Calculated properties

When Y2O3 (Ia-3) is measured, the volume is 14.89 Å³/atom (diffraction). Within HSE, A-type Y2O3 (P-3m1) is found to have a mean atomic volume of 13.4 Å³/atom.